{"formula": "β-Si3N4", "case": "Bi atom occupying a Si lattice site, 1 in 12", "xc": "DFT (PBE)", "lattice parameter a [Å]": 7.811, "c [Å]": 2.993, "mean distance between the dopant and its 4 nearest neighbours [Å]": 2.128, "ΔV_atom/V_atom [%]": 6.190}
{"formula": "monoclinic Sb2S3", "sg": "C2/m, #12", "xc": "r²SCAN+D3(BJ)", "lattice parameter a [Å]": 14.39, "lattice constant b [Å]": 3.788, "c [Å]": 9.456}
{"formula": "tetragonal lithium silver fluoride (LiAgF2)", "sg": "I-42d, #122", "xc": "DFT (PBE)", "lattice parameter a [Å]": 5.192, "c [Å]": 8.205, "calculated density [g/cm³]": 4.588, "⟨dNN⟩ [Å]": 2.002, "minimum distance between any two atoms [Å]": 1.875}
{"formula": "InAl2N2As", "sg": "I-4m2", "case": "Zn substituting for In, 1 in 5", "xc": "DFT (LDA)", "lattice parameter a [Å]": 3.394, "c [Å]": 15.48, "mean distance between the dopant and its 4 nearest neighbours [Å]": 2.055, "ΔV_atom/V_atom [%]": -2.384}
{"formula": "rutile CoF2", "case": "Al atom occupying a Co lattice site, under -1.6% of biaxial strain in the (001) plane, 1 in 8", "xc": "DFT (PBEsol)", "lattice parameter a [Å]": 4.542, "c [Å]": 3.198, "mean distance between the dopant and its 6 nearest neighbours [Å]": 1.821, "ΔV_atom/V_atom [%]": -1.207}
{"formula": "rhombohedral gallium aluminum arsenide (Ga5AlAs6)", "sg": "R3, #146", "xc": "DFT (PBE)", "lattice parameter a [Å]": 7.011, "c [Å]": 20.01}
{"formula": "NbScSe2Te2", "case": "two-dimensional crystal", "xc": "DFT (PBE)", "lattice parameter a [Å]": 3.670, "lattice constant b [Å]": 6.592, "distance between the outermost atomic planes [Å]": 3.768}
{"formula": "tetragonal ordered Mg0.5Zn0.5O", "sg": "P4/mmm, #123", "case": "under -0.75% of biaxial strain in the (001) plane", "xc": "DFT (PBEsol)", "lattice parameter a [Å]": 2.981, "c [Å]": 4.263}
{"formula": "alpha-cristobalite GeO2", "case": "Al atom occupying a Ge lattice site, 1 in 8", "xc": "DFT (PBEsol)", "lattice parameter a [Å]": 5.042, "c [Å]": 7.130, "mean distance between the dopant and its 4 nearest neighbours [Å]": 1.751, "ΔV_atom/V_atom [%]": 2.453}
{"formula": "monoclinic CoFe intermetallic", "sg": "P2/c, #13", "lab value": "CoFe (phase not stated): density 8.3 g/cm³ (Permendur, nominal 50% Co)", "xc": "DFT (PBEsol)", "lattice parameter a [Å]": 2.431, "lattice constant b [Å]": 7.924, "c [Å]": 4.849, "calculated density [g/cm³]": 8.658, "⟨dNN⟩ [Å]": 2.419, "β (conventional cell) [deg]": 109.5}
{"formula": "orthorhombic ordered AlP0.5Sb0.5", "sg": "Ima2, #46", "case": "Si atom occupying a P lattice site (site 2 of 2), 1 in 8", "xc": "DFT (PBE)", "lattice parameter a [Å]": 8.240, "lattice constant b [Å]": 8.350, "c [Å]": 11.80, "mean distance between the dopant and its 4 nearest neighbours [Å]": 2.471, "ΔV_atom/V_atom [%]": 0.518}
{"formula": "orthorhombic Li2GeO3", "sg": "Cmc2_1, #36", "case": "Cl atom occupying an O lattice site (4-fold site), 1 in 18", "xc": "DFT (r2SCAN)", "lattice parameter a [Å]": 9.802, "lattice constant b [Å]": 5.515, "c [Å]": 4.945, "mean distance between the dopant and its 4 nearest neighbours [Å]": 2.315, "ΔV_atom/V_atom [%]": 5.480}
{"formula": "tetragonal lithium iron phosphide (LiFeP)", "sg": "P4/nmm, #129", "lab value": "a = 3.692, c = 6.031 Å (powder X-ray diffraction)", "xc": "DFT (PBE)", "lattice parameter a [Å]": 3.689, "c [Å]": 5.868, "calculated density [g/cm³]": 3.899, "⟨dNN⟩ [Å]": 2.347, "minimum distance between any two atoms [Å]": 2.210}
{"formula": "orthorhombic zirconium tin sulfide (ZrSnS4)", "sg": "Imma, #74", "xc": "DFT (r2SCAN)", "lattice parameter a [Å]": 7.343, "lattice constant b [Å]": 7.390, "c [Å]": 10.58, "calculated density [g/cm³]": 3.913, "⟨dNN⟩ [Å]": 2.563, "Zr–neighbour distance averaged over the 6 closest atoms [Å]": 2.585}
{"formula": "Ga2SeS", "sg": "P63mc", "case": "P substituting for S, under -1.5% of biaxial strain in the (0001) plane, 1 in 8", "xc": "PBE+D3(BJ)", "lattice parameter a [Å]": 3.625, "c [Å]": 15.55, "mean distance between the dopant and its 3 nearest neighbours [Å]": 2.307, "ΔV_atom/V_atom [%]": -1.941}
{"formula": "CrMoN2", "sg": "P3m1", "xc": "DFT (PBEsol)", "lattice parameter a [Å]": 2.758, "c [Å]": 10.75}